| compound | space group | method | elastic constant C33 [GPa] | elastic constant C44 [GPa] | elastic constant C66 [GPa] | measured |
|---|---|---|---|---|---|---|
| cubic perovskite GeO3Sr | - | BEEF-vdW | 267 | 140 | 140 | - |
| zinc-blende ClCu | F-43m | BLYP | 48.7 | 17.8 | 17.8 | C44 14.5 GPa (sphalerite, 300 K) |
| orthorhombic C2Cr3 | - | rev-vdW-DF2 | 512 | 236 | 248 | - |
| rock-salt CsF | - | PBE+D3 | 44.1 | 7.5 | 7.5 | C44 7.03 GPa (NaCl structure) |
| gamma-CuI | F-43m | B3LYP | 42.3 | 19.7 | 19.7 | C44 18.2 GPa (sphalerite) |
| Sr | Fm-3m | HSE06 | 14.5 | 6.9 | 6.9 | C44 9.9 GPa (from measured phonon spectra) |
| sylvanite AgAuTe4 | - | PBEsol | 97.3 | 19.2 | 36.1 | - |
| B2 AlCo | Pm-3m | AM05 | 328 | 156 | 156 | - |
| CaB6 | Pm-3m | RPBE | 416 | 40.4 | 40.4 | - |
| Cr2O3 | R-3c | PBEsol | 352 | 153 | 83.1 | C33 362 GPa (eskolaite, 298 K), C44 159 GPa (eskolaite, 298 K) |
| tetragonal HoO4V | I4_1/amd | PBE+U | 300 | 45.7 | 19.8 | C33 310.5 GPa, C44 48.5 GPa, C66 16.1 GPa |
| Au | - | PBE | 155 | 26.4 | 26.4 | C44 42.4 GPa (cubic, 298 K) |